DFT results

Calculations on the chalcopyrite MgSiN2(110) surface (space group I-42d) (d_slab = 11.4 Å) with HSE06@PBE yield a computed min. direct gap of 4.176 eV. Experiment gives MgSiN2 (Pna21) a smallest direct gap of 6.35 eV (film, optical transmittance). With DFT (PBEsol), we obtain for the tetragonal tin silicide SnSi2(100) surface (space group I41/amd) (H-passivated thin film, t = 8.2 Å) a computed min. direct gap of 0.638 eV. Calculations on chalcopyrite InCuSe2 (space group I-42d) with HSE06 hybrid DFT yield a computed min. direct gap of 0.756 eV. Experiment gives it a band gap of 1.02 eV (chalcopyrite). With HSE06@PBE, we obtain for a (11-20)-oriented film of magnesium zinc selenide MgZnSe2 (ca. 8 Å thick, outermost selenium exchanged for tellurium) a computed min. direct gap of 3.283 eV. Calculations on 10H-PbI2 (space group P3m1) with HSE06@PBE yield a computed min. direct gap of 2.884 eV. Experimentally, PbI2 (P-3m1) has a band gap of 2.3 eV. Calculations on SnS2 (space group Fd-3m) with HSE06@PBE yield a computed min. direct gap of 2.086 eV. In experiments on SnS2 (CdI2 type, P-3m1), the smallest direct gap is 2.88 eV (single crystal, forbidden direct transitions, optical absorption). Calculations on a two-dimensional structure of trigonal hafnium platinum sulfide HfPt2S6 (space group P-31m) (1L nanosheet) with HSE06@PBE yield a computed min. direct gap of 2.504 eV. With PBEsol+D3, we obtain for the (11-20) surface of Ga5P2As3 (space group R3m) (5.9 Å film) a computed min. direct gap of 0.467 eV. In experiments on bulk GaAs0.6P0.4 (alloy, F-43m), the band gap is 1.91 eV (300 K).